r2SCAN meta-GGA run on orthorhombic Zr2Ti2Hg (Cmmm) finished: formation energy = -0.04 eV/atom
DFT-LDA run on rhombohedral ScInGaCrO6 (R3) (remark: doubtful: it includes the strain energy of another functional's geometry) finished: formation energy = -2.51 eV/atom
DFT (PBEsol) run on monoclinic Cd2Sn3O8 (C2/m) finished: formation energy = -1.55 eV/atom
LAK run on hexagonal Ta4SnC2Se (P-6m2) (remark: doubtful: it includes the strain energy of another functional's geometry) finished: formation energy = -0.39 eV/atom
rSCAN run on LaTi2FeO6 (R3) (remark: doubtful: it includes the strain energy of another functional's geometry) finished: formation energy = -3.02 eV/atom
PET-OMat-S+D3(BJ) (machine-learned potential) run on monoclinic ordered GaTe0.625Se0.375 (Pm), Pm configuration, 47% heteroatomic pairs finished: formation energy = -0.39 eV/atom
AM05 run on tetragonal Ba2Cu2CoO2Se2 (I4/mmm) (remark: doubtful: it includes the strain energy of another functional's geometry) finished: formation energy = -1.22 eV/atom
r2SCAN meta-GGA run on cubic NbIr2 (Fd-3m) finished: formation energy = -0.26 eV/atom
optB86b-vdW run on tetragonal V2Rh (I4/mmm) (remark: doubtful: it includes the strain energy of another functional's geometry) finished: formation energy = -0.25 eV/atom
MACE-MPA-0 (machine-learned potential) run on orthorhombic HfGe3 (Cmcm) finished: formation energy = -0.30 eV/atom
r2SCAN meta-GGA run on rhombohedral Mg3CdHfO6 (R3m) finished: formation energy = -2.50 eV/atom
HSE06 hybrid DFT run on rhombohedral Nb2GaC (R-3m) finished: formation energy = -0.59 eV/atom
r2SCAN meta-GGA run on triclinic Ge2Bi2Te5 (P1), P1 configuration, 56% heteroatomic pairs finished: formation energy = -0.11 eV/atom [experimental value: Ge2Bi2Te5 (P-3m1): formation enthalpy = -210 kJ/mol (powder, 298 K, EMF of concentration cells)]
r2SCAN meta-GGA run on monoclinic ordered InAl0.5Ga2.5P3Bi (Pm) finished: formation energy = -0.26 eV/atom
r2SCAN meta-GGA run on tetragonal Zr4NiCu (I422) finished: formation energy = -0.21 eV/atom
DFT (PBEsol) run on rhombohedral HgGa4As4S (R3m) finished: formation energy = -0.31 eV/atom